Calculated properties

LiBi8InTe14 [P2/m], -1.5% uniaxial strain along [010] / PBE+D3(BJ) / V/N: 32.1 Å3/atom
beta-Ge3N4 [P63/m], +1.2% biaxial strain in the (0001) plane / GGA-PBEsol / V/N: 12.8 Å3/atom
rhombohedral ordered GeS0.5Se0.5 [R-3m] / r2SCAN+rVV10 / V/N: 20.6 Å3/atom
rock-salt LaN [Fm-3m] / r²SCAN / V/N: 18.6 Å3/atom; vs measured: volume = 18.50 Å³/atom (diffraction)
orthorhombic TiSi [Cmmm] / r²SCAN / V/N: 14.4 Å3/atom
monoclinic ordered Ge0.5Si0.5O2 [P21/c], [001] axis strained uniaxially by -1.5% / PET-OMAD-S (machine-learned potential) / V/N: 8.5 Å3/atom
monoclinic GaAlO3 [Cm], under biaxial strain of +1.5% in the (001) plane / SevenNet-l3i5 (machine-learned potential) / V/N: 10.5 Å3/atom
orthorhombic FeCoPdNi [Pmmm] / GGA-PBEsol / V/N: 11.8 Å3/atom
hexagonal CdAl2SiO6 [P-6m2] / GGA-PBEsol / V/N: 11.2 Å3/atom
6H-ZnS, P63mc starting geometry (form 1) / GGA-PBEsol / V/N: 19.2 Å3/atom; vs measured: ZnS (16-layer polytype, P63mc): volume = 19.78 Å³/atom (diffraction)
B2NSb [P-6m2] / rev-vdW-DF2 / V/N: 15.6 Å3/atom
tetragonal ordered Hf0.75Zr0.25O2 [I-42m] / GGA-PBEsol / V/N: 10.9 Å3/atom
monoclinic TaW3Ag [Cm], at 2.5 GPa / SevenNet-l3i5 (machine-learned potential) / V/N: 16.7 Å3/atom
Au2Ag3Pd3In2 [Pm], Pm order with 67% unlike pairs / PET-OMAD-S (machine-learned potential) / V/N: 17.0 Å3/atom
3R-AgNiO2 [R-3m] / GGA-PBEsol / V/N: 11.1 Å3/atom; vs measured: volume = 11.45 Å³/atom (diffraction)
orthorhombic Al4TeSeP2 [Fmm2], at 1.5 GPa / LDA / V/N: 19.9 Å3/atom
cubic PbTiO3 / LDA / V/N: 11.7 Å3/atom; vs measured: PbTiO3 (P4mm): volume = 12.66 Å³/atom (90 K, diffraction)
hexagonal Sr3CrN3 [P63/m], at 5 GPa / LDA / V/N: 17.2 Å3/atom
rhombohedral Li2ZrSO6 [R3] / GGA-PBEsol / V/N: 9.1 Å3/atom
monoclinic CdCoCl4 [C2/m], under biaxial strain of +1.2% in the (100) plane / rev-vdW-DF2 / V/N: 22.8 Å3/atom
pyrite-type PtSb2 / GGA-PBE / V/N: 23.4 Å3/atom; vs measured: volume = 22.28 Å³/atom (diffraction)
orthorhombic WB / PET-OMAD-S (machine-learned potential) / V/N: 10.3 Å3/atom; vs measured: WB (I41/amd): volume = 10.27 Å³/atom (diffraction)
AlN [F-43m], -2% uniaxial strain along [001] / MEAM (force field) / V/N: 10.4 Å3/atom; vs measured: unstrained AlN (P63mc): volume = 10.43 Å³/atom (diffraction)
tetragonal Li5PH2 [P4/mmm] / PBE+D3 / V/N: 13.1 Å3/atom
rhombohedral ordered Hg0.5Zn0.5Te [R3m] / rev-vdW-DF2 / V/N: 33.2 Å3/atom
Pt2GeSi [P4/mmm] / MACE-MPA-0 (machine-learned potential) / V/N: 15.8 Å3/atom
orthorhombic CoCrNiO4 [Imma] / PBE+U / V/N: 10.2 Å3/atom
monoclinic ordered Si0.25Ge0.75O2 [C2], [010] axis strained uniaxially by -2% / GGA-PBEsol / V/N: 14.5 Å3/atom
Zr3ScN [Pm-3m], at 1.5 GPa / GGA-PBEsol / V/N: 18.1 Å3/atom
cubic MgCuAl4O8 [F-43m] / GGA-PBEsol / V/N: 9.5 Å3/atom
hexagonal Hf4ZnPbC2 [P-6m2] / GGA-PBE / V/N: 17.4 Å3/atom
tetragonal VNbO4 [I-4m2], under biaxial strain of +1% in the (100) plane / GGA-PBEsol / V/N: 12.1 Å3/atom